Simulation summary

| Crystal | Symmetry | System | Theory | Remark | Result | experimental value |
|---|---|---|---|---|---|---|
| YHfPt4Ge2 | P-6m2 | - | PET-OMat-S (machine-learned potential) | - | compression modulus 155 GPa | - |
| aluminum tantalate (AlTaO4) | Cmmm | - | PBEsol0 | - | theoretical electronic band gap 4.1 eV | - |
| wurtzite GaN | P63mc | +2% biaxial strain in the (11-20) plane | DD-r2SCANH | - | theoretical electronic band gap 3.3 eV | unstrained GaN (P63mc): band gap 3.34 eV |
| monocalcium aluminate (CaAl2O4) | P21/m | - | r²SCAN | without LO-TO splitting | highest-frequency Γ mode without LO–TO splitting 756 cm^-1 | - |